Crystal, Symmetry, Case, Functional, Remark, Result, experiment
NbO₄Si, "Cmmm, no. 65", under an applied pressure of 6 GPa, DFT (PBE), -, volume 9.7 Å³/atom, -
La₃O₆Sc, "R3, no. 146", "+1.6% (0001) biaxial strain, out-of-plane dimension fixed", PET-OMAD-S+D3(BJ) (machine-learned potential), -, "energy relative to the unstrained cell 6.996 meV/atom; mean in-plane stress, positive in tension 3.924 GPa", -
HgZn5S6, P3m1, -, MACE-MPA-0+D3(BJ) (machine-learned potential), -, elastic constant C44 21.03 GPa, -
AuIrMo₆, "Pm3̄, no. 200", under biaxial strain of +1% in the (110) plane, DFT (PBE), "doubtful: the k-mesh, or the interpolation on it, may be too coarse", shortest distance from Au to its first shell of neighbours 2.817 Å, -
N₂NbTi, "P3m1, no. 156", -, MACE-MPA-0 (machine-learned potential), -, volume 12.4 Å³/atom, -
C₂GeSn₃, "P3m1, no. 156", under an applied pressure of 6 GPa, rVV10, -, volume 19.2 Å³/atom, -
LuS, P63/mmc, -, r2SCAN meta-GGA, -, volume 19.6 Å³/atom, LuS (Fm-3m): volume = 18.82 Å³/atom (diffraction)
AlAs₂Ga₂P, "I4̄m2, no. 119", -, GFN1-xTB (tight binding), -, volume 22.7 Å³/atom, -
L12 Ir₃Ta, "Pm3̄m, no. 221", "+2.25% (001) biaxial strain, out-of-plane dimension fixed", r2SCAN meta-GGA, -, lowest optical phonon at the zone centre (negative if imaginary) 100.1 cm⁻¹, -
AgAlCuPt, "Pmmm, no. 47", -, r2SCAN meta-GGA, doubtful: it includes the strain energy of another functional's geometry, energy of formation -0.37 eV/atom, -
TiMoRu2, P4/mmm, -, DFT (PBEsol), -, elastic constant C13 216.5 GPa; elastic constant C33 366.1 GPa; elastic constant C44 116.7 GPa, -
BP, "Fmm2, no. 42", -, DFT-LDA, -, density of states within about 0.2 eV of the Fermi level 0.041 states/eV per atom, -
Bi₃SSbSeTe₄, -, sheet, PBE0@PBE, doubtful, ionization energy 5.81 eV, -
CrMoN₂, "R3̄m, no. 166", -, WC, not the ground state, net moment 0.65 μB/atom, -
AuCu₂Sn₃, "Cm, no. 8", under biaxial strain of -0.75% in the (001) plane, r²SCAN+D3(BJ), -, "density of states within about 0.4 eV of the Fermi level 0.332 states/eV per atom; energy relative to the unstrained cell 0.938 meV/atom; mean in-plane stress, positive in tension -0.998 GPa", -
O₄SiSn, "Cmmm, no. 65", under biaxial strain of +1.2% in the (010) plane, MACE-MPA-0 (machine-learned potential), without LO-TO splitting, top optical phonon 802 cm-1, -
β-brass (CuZn), Pm-3m, -, r2SCAN meta-GGA, without LO-TO splitting, top optical phonon 208 cm-1, -
hexagonal La2O3, P-3m1, "+3% biaxial strain in the (0001) plane, other dimensions held", DFT (PBE), -, lowest optical phonon at the zone centre (negative if imaginary) 89.33 cm⁻¹; mean electronic relative permittivity 4.739, unstrained La2O3 (P-3m1): electronic permittivity = 4 (refractive index squared)
BaO₆SnSrZr, "P4/nmm, no. 129", -, DFT (PBEsol), -, volume 14.1 Å³/atom, -
Fe6CuSn4, R-3m, -, DFT (PBEsol), -, net moment 1.13 μB/atom, -
CuIInP, "I2₁2₁2₁, no. 24", under biaxial strain of -1.5% in the (100) plane, DFT (PBEsol), -, calculated smallest direct gap 0.367 eV, -
AlAs₂B₅N₄, "Cm, no. 8", -, DFT (PBEsol), -, energy of formation -0.38 eV/atom, -
Co₂NiP₂Rh, "P6̄2m, no. 189", +1% uniaxial deformation along [0001], r2SCAN meta-GGA, -, net moment 0.26 μB/atom, -
HfSiC2, P63mc, -1.5% uniaxial strain along [11-20], DFT (PBEsol), -, "energy relative to the unstrained cell 2.197 meV/atom; uniaxial stress, positive in tension -3.604 GPa", -
B2 AgLi, -, -, DFT (PBE), -, volume 16.1 Å³/atom, volume = 15.90 Å³/atom (diffraction)
1H-CaAlSi, P-6m2, +1% biaxial strain in the (0001) plane, DFT (PBE), without LO-TO splitting, top optical phonon 427 cm-1, -
Pb6SeS2Te3, P31m, -, SevenNet-0 (machine-learned potential), -, energy of formation -0.40 eV/atom, -
CoNi₂Pd, "Pmm2, no. 25", -, PET-OMat-S (machine-learned potential), without LO-TO splitting, top optical phonon 262 cm-1, -
cubic BaTiO3, Pm-3m, -, r2SCAN meta-GGA, -, calculated band gap 2.14 eV, "band gap = 3.41 eV (thermal gap from high-temperature equilibrium conductivity (above 600 C), conductivity minimum vs PO2)"
Hf₄N₅Nb, "I4/mmm, no. 139", -, revTPSS, -, density of states within about 0.2 eV of the Fermi level 0.287 states/eV per atom, -
Al₄N₃P, "P4̄3m, no. 215", -, HSE06 hybrid DFT, "doubtful: the step to a band edge, which was taken from another method's bands, may not hold here", calculated smallest direct gap 0.626 eV, -
BaCPd₂Se, "P4mm, no. 99", -, DFT (PBE), -, density of states within about 0.2 eV of the Fermi level 0.360 states/eV per atom, -